Ba2O in P4/nmm by r²SCAN -> volume per atom 41.7 Å³ per atom
Ge6TeSe3S2 in P1 by PET-MAD-S 1.6 (machine-learned potential) (remark: doubtful: it relaxed to a cell whose proportions differ from the given one's by over 8%) -> volume per atom 24.2 Å³ per atom
Cd2 Ga1 Li1 Se4 in I-42m by r2SCAN-L -> volume per atom 26.3 Å³ per atom
SnS in P212121 by r²SCAN -> volume per atom 26.6 Å³ per atom [expt.: SnS (Pnma): volume = 24.54 Å³/atom (diffraction)]
Co5 Mg2 Ru3 Zr6 in Pm by r²SCAN -> volume per atom 16.1 Å³ per atom
N5 O1 Zr6 in C2/m by PBEsol -> volume per atom 11.8 Å³ per atom
RbNa2Bi in Fm-3m by r²SCAN -> volume per atom 32.1 Å³ per atom
Ir2 Nb3 Ta4 W1 in Amm2 by r²SCAN -> volume per atom 17.0 Å³ per atom
Mo2 V3 in R-3m by PET-MAD-S 1.6 (machine-learned potential) -> volume per atom 14.3 Å³ per atom
ThCr2Si2-type NdCo2P2 by PBEsol -> volume per atom 14.0 Å³ per atom
La2 N2 Te2 Ti1 in I4/mmm by r²SCAN -> volume per atom 22.0 Å³ per atom
Nb9 Ta2 in C2/m by PBEsol -> volume per atom 17.5 Å³ per atom